Calculated properties

When EuAuCd (Pnma) is calculated with r²SCAN, the atomic volume is 24.8 Å³/atom. Experimentally, it has a volume of 24.91 Å³/atom (diffraction). We ran r2SCAN+rVV10 on Rb$_{2}$EuMgBi$_{2}$ (P-4m2) and found that its normalized first moment of the occupied Bi 6s projected density of states about the VBM is -10.50 eV, its Bi 6p orbital occupancy per atom is 4.3 and its normalized first moment of the occupied Bi 6p projected density of states about the VBM is -1.88 eV. We ran r²SCAN on SmMo6S8 (R-3) and found that its partial DOS of Sm 5d states at E$_{F}$ per eV and Sm atom is 0.15, its partial DOS of Mo 4d states at E$_{F}$ per eV and Mo atom is 0.66 and its partial DOS of S 3p states at E$_{F}$ per eV and S atom is 0.18. We ran r2SCAN+rVV10 on GeO (I4/m) and found that its CBM effective mass is 0.88 m0. We ran HSE on Ra$_{2}$GdPaO$_{6}$ (Fm-3m) and found that its calculated minimum direct energy gap is 5.41 eV and its calculated band gap with SOC is 5.09 eV. We ran r2SCAN+rVV10 on La$_{6}$As$_{2}$P$_{3}$Se (C2/m) and found that its Re(ε) at 633 nm is 8.7 and its imaginary part of the relative permittivity at 633 nm is 7.0. When Mg$_{3}$MnTe$_{4}$ (P-4m2) is calculated with r2SCAN+rVV10, the maximum spin moment within an atomic sphere is 4.37 Bohr magnetons. When Ba(OH)Br (Pnma) is calculated with r²SCAN, the m*$_{h}$,b is 1.8 m0, the hole effective mass along [001] is 2.4 m0 and the a-axis hole effective mass is 3.4 m0. When BaCu$_{2}$Te$_{2}$ (Pnma) is calculated with HSE, the calculated VBM–CBM gap is 1.23 eV. When Ca$_{2}$CmO$_{4}$ (Pbam) is calculated with HSE, the calculated minimum direct energy gap is 1.90 eV and the calculated band gap with SOC is 1.88 eV. We ran HSE on CsAlPo$_{2}$ (C2/c) and found that its calculated VBM–CBM gap is 2.28 eV. We ran r²SCAN on V$_{4}$FeRh (P4/mmm) and found that its interband contribution to ε$_{2}$ at 3 eV is 22 and its interband contribution to ε$_{2}$ at 5 eV is 10. When Cs$_{3}$NpF$_{7}$ (Cm) is calculated with HSE, the calculated VBM–CBM gap is 4.27 eV. When Cs2AgPdBr5 (P4/mmm) is calculated with r2SCAN+rVV10, the Br 4p orbital occupancy per atom is 5.5 and the normalized first moment of the occupied Br 4p projected density of states about the VBM is -2.27 eV. We ran r2SCAN+rVV10 on PbCe2Br8 (C2/m) and found that its Ce spin moment magnitude (with SOC) is 0.99 Bohr magnetons. We ran HSE on Li4AlRuO6 (C2) and found that its calculated minimum direct energy gap is 2.91 eV. When Rb3CrV2O8 (P-3m1) is calculated with r2SCAN+U, the formation enthalpy is -2.39 eV atom⁻¹. When SeF (P1) is calculated with r2SCAN+rVV10, the formation enthalpy is -1.09 eV atom⁻¹. When Y$_{8}$P$_{3}$Te$_{4}$Se (R-3m) is calculated with r2SCAN+rVV10, the formation enthalpy is -1.83 eV atom⁻¹. We ran r2SCAN+rVV10 on I3Cl (Cmc21) and found that its formation enthalpy is -0.06 eV atom⁻¹. We ran r²SCAN on SrAg(SeO$_{3}$)$_{2}$ (C2/c) and found that its magnetic ordering temperature in the mean-field approximation is 59 K and its Curie–Weiss θ is -60 K. When Ca$_{4}$BiSbO (I4mm) is calculated with r2SCAN+rVV10, the atomic volume is 25.7 Å³/atom. We ran r2SCAN shifted to the HSE06 gap on ZnSO$_{4}$ (Pmn2$_{1}$) and found that its threshold energy for direct absorption of 1 per micrometer is 7.46 eV, its calculated absorption onset energy minus bandgap is 1.23 eV, its threshold energy for direct absorption of 10 per micrometer is 8.01 eV, its α$_{direct}$ at λ = 589 nm is 0.00 per μm and its ideal solar cell efficiency for a 0.5 μm thick absorber with direct absorption only is 0.0 %. When TaNb$_{2}$Zn (P4mm) is calculated with r²SCAN, the nearest-neighbour bond length d(Ta–Zn) is 2.80 angstrom, the nearest-neighbour bond length d(Nb–Zn) is 2.81 angstrom and the first-neighbor distance r(Nb–Nb) is 2.82 angstrom.